DFT results

At the PBEsol level, HfZr$_3$NbN$_5$ (space group Imm2) shows a computed band gap of 0.00 eV.
According to PBE, Cs$_4$NCl (space group P-43m) has a computed band gap of 0.00 eV.
At the SCAN level, a sheet of BN (space group P-6m2) (5 layers) shows a computed band gap of 4.84 eV. Measurements on BN (P-6m2) find an optical gap of 5.83 eV (film, 1 layer, UV-vis absorption).
At the LAK level, Sc2In3AlN6 (space group P2/m) shows a computed band gap of 1.68 eV.
According to PBE+D3(BJ), Janus SnSSe (space group P3m1) has a computed band gap of 0.76 eV. Measurements on SnSSe (alloy, P-3m1) find a band gap of 1.59 eV (nanostructure, diffuse reflectance).
According to PBE, a free-standing 2D crystal of Sb$_8$Se$_6$TeS$_5$ (remark: doubtful: a label or description may not fit the structure that was computed) has a computed band gap of 0.68 eV.
According to r2SCAN+D4, B3 BeTe has a computed band gap of 2.35 eV. Experimentally, it has a band gap of 2.8 eV.
At the r2SCAN0 level, Co3Cl5Br (space group Cm) shows a computed band gap of 4.96 eV.
According to HSE06, a (001)-oriented film of CaO (about 14 Å thick, with magnesium in place of the outermost calcium) has a computed band gap of 4.37 eV.
At the PBE level, W$_2$Mo (space group Cmmm) shows a computed band gap of 0.00 eV.
According to PBE+D3(BJ), a free-standing 2D crystal of SnSeTe (space group P3m1) (2-layer slab) has a computed band gap of 0.00 eV.
According to HSE06@PBE, a sheet of LaOBiS2 (space group P4/nmm) (2 layers) has a computed band gap of 1.02 eV. As measured, bulk LaOBiS2 (layered BiS2-type, P4/nmm) has a band gap of 1.1 eV (ceramic, 300 K, ultraviolet photoemission).
At the LDA level, Ge₃SSeTe(11-20) surface (space group P3m1, no. 156) (6.0-Å-thick slab) (remark: doubtful: the cells may differ in a second way, such as a distortion that only some of them made, so their differences needn't come from the stated change) shows a computed band gap of 0.52 eV.
According to HSE06, CuTe$_2$I (space group P2$_1$/c) has a computed band gap of 1.55 eV. When it is measured, the optical gap is 1.2 eV (single crystal, 298 K, spectral reflectance).
At the HSE06@PBE level, BaSiN$_2$(001) surface (space group Cmce) (11.3 Å thick film) shows a computed band gap of 3.07 eV. Experiment gives bulk BaSiN2 (Cmce) a band gap of 4.1 eV (powder, diffuse reflectance).
According to HSE06, Ge$_2$BiSbTe$_5$ (space group Cm) (remark: doubtful: the cell's symmetry or starting geometry may have kept it from a lower structure) has a computed band gap of 0.38 eV.